DFT results

BiSBr, nanosheet, in-plane strain: +1.5%, biaxial by r2SCAN (remark: without LO-TO splitting) => maximum zone-center phonon frequency (no LO-TO splitting) 240 1/cm
ordered Sn₀.₂₅Ge₀.₇₅ (P4̄m2, tetragonal), -1% (100) biaxial strain by PET-OMAD-S (machine-learned potential) (remark: without LO-TO splitting) => maximum zone-center phonon frequency (no LO-TO splitting) 262 1/cm
Ca₆BiPbN₂ (Fm3̄m, cubic) by PET-OMat-S (machine-learned potential) (remark: without LO-TO splitting) => maximum zone-center phonon frequency (no LO-TO splitting) 369 1/cm
ordered In₀.₅Ga₀.₅Te (I4/mcm, tetragonal), +3.6% (001) biaxial strain by CHGNet 0.3.0 (machine-learned potential) (remark: without LO-TO splitting) => maximum zone-center phonon frequency (no LO-TO splitting) 181 1/cm
hexagonal CdS by r2SCAN (remark: without LO-TO splitting) => maximum zone-center phonon frequency (no LO-TO splitting) 297 1/cm [experiment: CdS (F-43m): highest zone-centre phonon 246 cm⁻¹ (film, 4.1 nm, 100 K, in situ resonant Raman)]
SrTl (Pm3̄m, cubic), biaxially strained by +2.4% in the (001) plane, cell otherwise fixed by MACE-MPA-0 (machine-learned potential) (remark: without LO-TO splitting) => maximum zone-center phonon frequency (no LO-TO splitting) 75 1/cm
In₂AlSb₃ (P3m1, trigonal) by PBE (remark: without LO-TO splitting) => maximum zone-center phonon frequency (no LO-TO splitting) 299 1/cm
ordered Hf₀.₂₅Zr₀.₅Ti₀.₂₅O₂ (C222, orthorhombic), under uniaxial strain of +1.6% in the [001] direction, other dimensions fixed by r2SCAN (remark: without LO-TO splitting) => maximum zone-center phonon frequency (no LO-TO splitting) 799 1/cm
ordered Si₀.₅Ge₀.₂₅Sn₀.₂₅ (P3m1, trigonal), -0.75% [11̄00] uniaxial strain by GFN1-xTB (tight binding) (remark: without LO-TO splitting) => maximum zone-center phonon frequency (no LO-TO splitting) 440 1/cm
ordered PdIrGe₀.₅Si₁.₅ (Pm, monoclinic) by PET-OMat-S (machine-learned potential) (remark: without LO-TO splitting) => maximum zone-center phonon frequency (no LO-TO splitting) 383 1/cm
Pb2ZrTiO6 (P4/mmm) by PBEsol (remark: doubtful; without LO-TO splitting) => maximum zone-center phonon frequency (no LO-TO splitting) 740 1/cm
YSeH (P6̄m2, hexagonal), +0.5% (0001) biaxial strain by PBE (remark: without LO-TO splitting) => maximum zone-center phonon frequency (no LO-TO splitting) 1029 1/cm